First-principles data

Calculations on the (110) surface of B2 HfCo in Pm-3m (4.5 Å film) with PW91 (remark: doubtful: it includes the strain energy of another functional's geometry) yield a surface energy σ of 1.77 J m-2.
With PBE, we obtain for a neutral Sn_Hf center (4-fold site) in Hf2SnSiO8 in I-4m2 (48 atoms per supercell) a calculated largest gap near E_F of 2.711 eV and a calculated E_gap (HOMO-LUMO) of 2.711 eV.
With rev-vdW-DF2, we obtain for WMoTe4 in Pmma (remark: doubtful) a directional harmonic mean hole mass ⟨1/m_h*⟩⁻¹ of 1.542 m_0.
With LDA, we obtain for the (100) Ni2InSb surface in Pmn21 (film thickness 3.8 Å) (remark: doubtful: it includes the strain energy of another functional's geometry) a surface energy σ of 1.21 J m-2.
Calculations on a sheet of In4TeSeS2 in Pm (2 layers) with r²SCAN+D3(BJ) yield an energy of cleavage of 0.23 J m-2.
Calculations on a nanosheet of 1T-TaS2 in P-3m1 (thickness 1 layer) with PBE+D3(BJ) yield a work function φ of 5.02 eV. Experimentally, TaS2 (P-3m1) has a work function of 5.2 eV.
With PBE, we obtain for a (010)-oriented surface of alumotantite (AlTaO4) (film thickness 11.3 Å) an IP of 7.07 eV.
With r2SCAN, we obtain for the (11-20) anti-CdCl2-type Cs2O surface (film thickness 18.6 Å) a mean nearest-neighbour distance of 2.768 angstrom, a slab thickness between the outermost nuclei of 17.13 angstrom and a separation of the closest pair of atoms of 2.604 angstrom.
Calculations on the (100) SrCaTi2O6 surface in I-42m (film thickness 5.5 Å) with PBE yield an IP of 5.58 eV.
Calculations on a Ge_Si center (next to 2 Hf, 3 Mo, 6 Si and 1 Ti) in HfTiMo2Si4 in Pmm2 (x_Ge = 12.5%) with PBE yield a lattice parameter a of 3.047 angstrom, a lattice parameter b of 7.908 angstrom, a unit-cell parameter c of 5.267 angstrom, an average distance from the dopant site to its 12 nearest neighbors of 2.877 angstrom and an atomic volume change ΔΩ/Ω_0 of 0.888 %.
With PBE+rVV10L, we obtain for the (110) Cu2InAl3 surface in Fmm2 (film thickness 8.6 Å) (remark: doubtful) a mean density of states in a window of roughly ±0.2 eV centred on E_F of 0.322 states/eV per atom.
Calculations on a Sb_Mo center in NbMoS4 in P-6m2 (1 in every 4 substituted) with PBE+D3(BJ) (remark: doubtful) yield a mean density of states in a window of roughly ±0.4 eV centred on E_F of 0.486 states/eV per atom.